## Rb$_{2}$CuBr$_{2}$Cl$_{2}$ (Cmce)
DFT-HSE06 results
calculated band gap: 2.37 eV
expt.: optical gap = 1.88 eV (powder, called the band gap by the source)

## Ra$_{2}$MnNbO$_{6}$ (I4/mmm)
DFT-HSE06 results
calculated band gap: 2.67 eV

## TlSmW$_{2}$O$_{8}$ (C2/c)
DFT-HSE06 results
remark: 4f levels left out
calculated band gap: 4.42 eV

## CsSbF$_{4}$ (Pbam)
DFT-HSE06 results
calculated band gap: 5.84 eV